| formula | space group | case | theory | remark | result | measured |
|---|---|---|---|---|---|---|
| 1201-type TlSr2CuO5 | - | - | r²SCAN | - | mass density 7.11 g cm⁻³; crystal binding energy relative to isolated atoms 4.44 eV per atom; D(EF) 0.32 per eV per atom | - |
| antiperovskite Sc3AlN | - | - | r²SCAN | - | E_form -1.20 eV per atom | - |
| Si: the Si(001) surface with 2 C and 1 O added, structure bc565f | - | - | Our DFT code (PBEsol) | - | total energy change from the initial state -2.48 eV | - |
| CuI grown at 350 °C with anion share 0.81, incorporating 20% CuBr and 10^16.5 zinc atoms per cm³ | - | - | VASP (PBEsol with hybrid band edges) | - | base-10 logarithm of the hole concentration per cm³ 18.93; log10 of the compensating charge concentration in cm⁻³ 18.41 | - |
| Cs3BiCl6 | P21/c | - | r2SCAN+rVV10 | - | cell volume per atom 37.9 Å³/atom | Cs3BiCl6 (C2/c): volume = 36.04 Å³/atom (diffraction) |
| NaBiS2 | R-3m | interstitial H | r2SCAN, against HSE06's band edges | - | depth of the donor charge transition level from the CBM 0.18 eV; acceptor level position above Ev 1.94 eV; energy separation between the deepest defect level and the nearest band edge 0.18 eV | - |
| WC-type tantalum arsenide | - | - | r2SCAN+rVV10 | - | mass density 12.35 g cm⁻³; decomposition energy (negative if stable) -64 meV atom⁻¹; crystal binding energy relative to isolated atoms 6.36 eV per atom; D(EF) 0.14 per eV per atom | - |
| LaNi2P2 | I4/mmm | (101) facet, no spin | GGA-PBE | - | work function 4.56 eV | - |
| Ti3GaC2 MAX phase | - | - | r²SCAN | - | net magnetic moment μ 0.00 Bohr magnetons per atom | - |
| Zn2Sb2O7 | Fd-3m | - | r²SCAN | - | net magnetic moment μ 0.00 Bohr magnetons per atom | - |
| WS2, doped with 10^20.7 cm⁻³ Nb, grown at 1100 °C with anion share 0.8 | - | - | Our DFT code (r2SCAN) | - | base-10 logarithm of the hole concentration per cm³ 20.70; dopant supersaturation -0.133 eV | - |
| Gd2Ru2Al | C2/c | - | r²SCAN | the magnetic order is undecided | net magnetic moment μ 2.83 Bohr magnetons per atom | - |